Computed values

IrRh2Fe3Co2 (Fmmm) | SOGGA (remark: doubtful: it includes the strain energy of another functional's geometry) | formation energy 0.03 eV/atom
Bi3InS6 (Cmc21) | PET-MAD-S 1.6 (machine-learned potential) | formation energy -0.49 eV/atom
MnBiF6 (R-3) | DFT (LDA) (remark: doubtful: it includes the strain energy of another functional's geometry) | formation energy -2.50 eV/atom
Sn3Co2Y3 (C2/m) | DFT-HSE06 (remark: doubtful: it includes the strain energy of another functional's geometry) | formation energy -0.43 eV/atom
In3CuSb2S2 (P-4m2) | PET-OMAD-S (machine-learned potential) | formation energy -0.22 eV/atom
CaMoF6 (R-3m) | MS-B86bl (remark: doubtful: it includes the strain energy of another functional's geometry) | formation energy -2.70 eV/atom
SnZnCu2S4 (Aem2) | SevenNet-l3i5 (machine-learned potential) | formation energy -0.40 eV/atom; vs experiment: SnZnCu2S4 (I-4): formation enthalpy -467.6 kJ/mol
AlGaBP3 (Cm) | SCAN | formation energy -0.41 eV/atom
CdCa3S4 (Pmmm) | DFT-r2SCAN | formation energy -2.01 eV/atom
K2PbZn2S4 (C2/m) | DFT-PBEsol | formation energy -0.88 eV/atom
Al2CrNb3Ge2 (P3m1) | DFT-HSE06 (remark: not the ground state; doubtful) | formation energy -0.14 eV/atom
Mo3VSe6Te2 (P3m1) | mBEEF (remark: doubtful: it includes the strain energy of another functional's geometry) | formation energy -0.53 eV/atom
TaZr2Ru4Ge2Si2 (Immm) | r2SCAN+D3(BJ) | formation energy -0.67 eV/atom
C8H4Cr2S8P2 (Cmce) | mBEEF (remark: doubtful: it includes the strain energy of another functional's geometry) | formation energy 0.41 eV/atom
AlAuNb2 (I4/mmm) | rSCAN | formation energy -0.36 eV/atom
PbAlAg2La (I4mm), I4mm atomic arrangement with 50% mixed pairs | PET-MAD-S 1.6 (machine-learned potential) | formation energy -0.36 eV/atom
Sb4S3 (R-3m) | rev-vdW-DF2 | formation energy -0.23 eV/atom
SrSnSe2 (Cm) | MACE-MPA-0 (machine-learned potential) | formation energy -1.26 eV/atom
SnC12Si (R3m) | DFT-PBEsol | formation energy 0.68 eV/atom
Au5Ge (C2/m) | PET-MAD-S 1.6 (machine-learned potential) (remark: doubtful) | formation energy 0.10 eV/atom
Cd3HgSTe3 (R3m) | MACE-MPA-0 (machine-learned potential) | formation energy -0.42 eV/atom
V4N3 (I4/mmm) | RPA@r2SCAN | formation energy -1.03 eV/atom
BiKSeTe (R3m) | DFT-r2SCAN | formation energy -0.82 eV/atom
CrFeIr2 (Pmmm) | rSCAN (remark: doubtful: it includes the strain energy of another functional's geometry) | formation energy -0.10 eV/atom